Q: What does SevenNet-l3i5 (machine-learned potential) give for Hf<sub>2</sub>ZrSiO<sub>8</sub> [#38]?
A: The E<sub>f</sub> is -3.1 eV per atom.

Task: estimate the DFT (PBE) result for TaW [#65].
Answer: transverse sound velocity v<sub>t</sub> of the polycrystalline aggregate 2.026 km/s and θ<sub>D</sub> from the mean sound velocity 264.1 K

Q: What does PBE+D3(BJ) give for CuPt-ordered GaAlAs<sub>2</sub> [#160] (-1% isotropic strain within the (0001) plane)?
A: The V/N is 23 Å³/atom.

Task: estimate the GW (G0W0@PBE) result for alpha-lithium gallate (uniaxially strained by -1% along [0001]).
Answer: computed E<sub>g</sub> 6.1 eV
As measured, unstrained LiGaO2 (Pna21) has a band gap of 5.6 eV (powder, optical band gap).